| Crystal | Symmetry | Case | Functional | Remark | Result | experimental value |
|---|---|---|---|---|---|---|
| Na2CoSnO4 | No. 10 | substitutional Bi on the Sn site, 1 out of 4 | r2SCAN+rVV10 | - | calculated largest spacing between adjacent energy levels near the Fermi level 0.795 eV; calculated energy gap between occupied and unoccupied states 0.207 eV | - |
| fergusonite YVO4 | - | substitutional W on the Y site, 1 out of 4 | LDA+U | doubtful | calculated largest spacing between adjacent energy levels near the Fermi level 0.533 eV | undoped YVO4 (I41/amd): band gap = 3.78 eV (optical absorption) |
| BaLa2ZnS5 | I4/mcm | Ce substituting for La, 1 in 8 | revM06 | doubtful | calculated largest spacing between adjacent energy levels near the Fermi level 3.611 eV; calculated energy gap between occupied and unoccupied states 3.611 eV | - |
| NaBi3O4Br2 | No. 38 | substitutional S on the O site, 1 out of 12 | HISS+SOC | - | calculated largest spacing between adjacent energy levels near the Fermi level 2.978 eV; calculated energy gap between occupied and unoccupied states 2.978 eV | - |
| reznitskyite (CaMgVO4F) | - | - | GW (G₀W₀@r2SCAN) | - | calculated largest spacing between adjacent energy levels near the Fermi level 6.915 eV; calculated energy gap between occupied and unoccupied states 6.915 eV | - |
| ordered Ga0.75Al0.25Sb | No. 20 | substitutional In on the Al site, 1 out of 4 | DD-RSH-CAM+SOC | - | calculated largest spacing between adjacent energy levels near the Fermi level 0.678 eV; calculated energy gap between occupied and unoccupied states 0.678 eV | - |
| CaGa2O4 | Fd-3m | Cd substituting for Ca, 1 in 4 | hybrid DFT (HSE06) | - | calculated largest spacing between adjacent energy levels near the Fermi level 4.171 eV; calculated energy gap between occupied and unoccupied states 4.171 eV | - |
| demicheleite-(Cl) (BiSCl) | Pnma | Mg substituting for Bi, 25% Mg | rev-vdW-DF2 | doubtful: the moment doesn't fit the electron count, so bands are partly filled on this k-mesh | calculated largest spacing between adjacent energy levels near the Fermi level 1.371 eV; calculated energy gap between occupied and unoccupied states 0.000 eV | undoped BiSCl (Pnma): band gap = 1.89 eV (experimental value quoted from Springer Materials) |
| BaHOCl | No. 62 | neutral vacant O site, 32-atom simulation cell | GW (G₀W₀@HSE06) | - | calculated largest spacing between adjacent energy levels near the Fermi level 7.150 eV; calculated energy gap between occupied and unoccupied states 7.150 eV | - |
| NaCaCrH6 | No. 216 | substitutional Ni on the Cr site, 1 out of 4 | DFT (r2SCAN) | doubtful: the moment doesn't fit the electron count, so bands are partly filled on this k-mesh | calculated largest spacing between adjacent energy levels near the Fermi level 2.428 eV; calculated energy gap between occupied and unoccupied states 0.000 eV | - |
| WMo3S4Te4 | Pmm2 | - | evGW0@r2SCAN | - | calculated largest spacing between adjacent energy levels near the Fermi level 1.157 eV; calculated energy gap between occupied and unoccupied states 1.157 eV | - |
| post-perovskite MgGeO3 | No. 63 | - | GW (G₀W₀@r2SCAN) | - | calculated largest spacing between adjacent energy levels near the Fermi level 5.491 eV; calculated energy gap between occupied and unoccupied states 5.491 eV | MgGeO3 (Pbca): optical gap = 5.68 eV (polycrystal, 295 K, diffuse reflectance) |
| NaCa2AgBr6 | No. 146 | substitutional In on the Ca site (site 1 of 2), 1 out of 6 | hybrid DFT (HSE06) | - | calculated largest spacing between adjacent energy levels near the Fermi level 2.009 eV; calculated energy gap between occupied and unoccupied states 0.935 eV; M_tot per cell 1 μ_B; maximum local spin moment 0.413 μ_B | - |
| SrTa4O11 | P6322 | Na substituting for Ta (site 1 of 2), 1 in 8 | TPSSh | - | calculated largest spacing between adjacent energy levels near the Fermi level 3.294 eV; calculated energy gap between occupied and unoccupied states 0.000 eV; M_tot per cell 4 μ_B; maximum local spin moment 0.481 μ_B | - |
| Sn4PtS9Se | No. 8 | substitutional Pb on the Sn site (site 4 of 4), 25% Pb-doped | TM | - | calculated largest spacing between adjacent energy levels near the Fermi level 0.763 eV; calculated energy gap between occupied and unoccupied states 0.763 eV | - |
| Mg2PbSnS4 | No. 10 | - | DFT-PBEsol | - | calculated largest spacing between adjacent energy levels near the Fermi level 0.487 eV; calculated energy gap between occupied and unoccupied states 0.487 eV | - |
| MgZn3Se3Te | P3m1 | - | HSEsol | - | calculated largest spacing between adjacent energy levels near the Fermi level 1.499 eV; calculated energy gap between occupied and unoccupied states 1.499 eV | - |
| orthorhombic BaTiO3 | - | - | hybrid DFT (HSE06) | - | calculated largest spacing between adjacent energy levels near the Fermi level 3.878 eV; calculated energy gap between occupied and unoccupied states 3.878 eV | BaTiO3 (P4mm): band gap = 3.2 eV |
| β-Ba2TiO4 | - | substitutional Ca on the Ba site (8-fold site), 1 out of 8 | hybrid DFT (HSE06) | - | calculated largest spacing between adjacent energy levels near the Fermi level 5.576 eV; calculated energy gap between occupied and unoccupied states 5.576 eV | - |
| Pb4S2SeTe | No. 2 | - | DFT (r2SCAN) | - | calculated largest spacing between adjacent energy levels near the Fermi level 0.762 eV; calculated energy gap between occupied and unoccupied states 0.762 eV | - |
| beta-Y2Si2O7 | No. 12 | - | r2SCAN0 | - | calculated largest spacing between adjacent energy levels near the Fermi level 7.696 eV; calculated energy gap between occupied and unoccupied states 7.696 eV | - |
| KAgRuCl6 | No. 149 | substitutional Se on the Cl site, 16.7% Se-doped | hybrid DFT (HSE06) | doubtful | calculated largest spacing between adjacent energy levels near the Fermi level 1.206 eV | - |
| CuBS2 | No. 122 | substitutional Ni on the B site, 1 out of 10 | DD-RSH-CAM | doubtful: the moment doesn't fit the electron count, so bands are partly filled on this k-mesh | calculated largest spacing between adjacent energy levels near the Fermi level 2.307 eV; calculated energy gap between occupied and unoccupied states 0.000 eV; M_tot per cell 2.75 μ_B; maximum local spin moment 1.754 μ_B | undoped CuBS2 (I-42d): band gap = 3.61 eV (powder, UV-Vis diffuse reflectance) |
| ScO2 | No. 12 | substitutional Se on the O site (next to 4 Sc), 1 out of 16 | evGW@r2SCAN | - | calculated largest spacing between adjacent energy levels near the Fermi level 5.480 eV; calculated energy gap between occupied and unoccupied states 5.480 eV | - |
| rock-salt CdS | - | - | r2SCAN0 | - | calculated largest spacing between adjacent energy levels near the Fermi level 2.230 eV; calculated energy gap between occupied and unoccupied states 2.230 eV | CdS (phase not stated): band gap = 2.4 eV (bulk macrocrystals) |
| monoclinic AlNbO4 | C2/m | In substituting for Nb, 1 in 6 | DFT-PBEsol | - | calculated largest spacing between adjacent energy levels near the Fermi level 3.300 eV; calculated energy gap between occupied and unoccupied states 0.119 eV | - |
| ordered MoS1.75Te0.25 | No. 156 | neutral vacant S site (site 3 of 7), 36-atom simulation cell | HSE06+D3(BJ) | - | calculated largest spacing between adjacent energy levels near the Fermi level 0.227 eV; calculated energy gap between occupied and unoccupied states 0.227 eV | - |
| ordered Sc0.5In0.5N | No. 26 | - | DFT (r2SCAN) | - | calculated largest spacing between adjacent energy levels near the Fermi level 2.105 eV; calculated energy gap between occupied and unoccupied states 2.105 eV | - |
| Cd5ZnSe6 | No. 156 | neutral Zn-on-Se antisite defect (site 5 of 6), 36-atom simulation cell | DSH | doubtful: the moment doesn't fit the electron count, so bands are partly filled on this k-mesh | calculated largest spacing between adjacent energy levels near the Fermi level 0.927 eV; calculated energy gap between occupied and unoccupied states 0.000 eV; M_tot per cell 1.5 μ_B; maximum local spin moment 0.190 μ_B | - |
| CaAsSe3 | No. 1 | substitutional Sr on the Ca site (next to 7 Se), 16.7% Sr-doped | DFT-PBEsol | - | calculated largest spacing between adjacent energy levels near the Fermi level 0.922 eV; calculated energy gap between occupied and unoccupied states 0.922 eV | - |
| K6MnTe4 | No. 186 | substitutional Fe on the Mn site, 1 out of 4 | DFT-PBEsol | - | calculated largest spacing between adjacent energy levels near the Fermi level 0.851 eV; calculated energy gap between occupied and unoccupied states 0.000 eV | - |
| Pb3Zr2TiO9 | No. 156 | neutral vacant O site (next to 1 Ti), 30-atom simulation cell | hybrid DFT (HSE06) | - | calculated largest spacing between adjacent energy levels near the Fermi level 1.850 eV; calculated energy gap between occupied and unoccupied states 1.341 eV | - |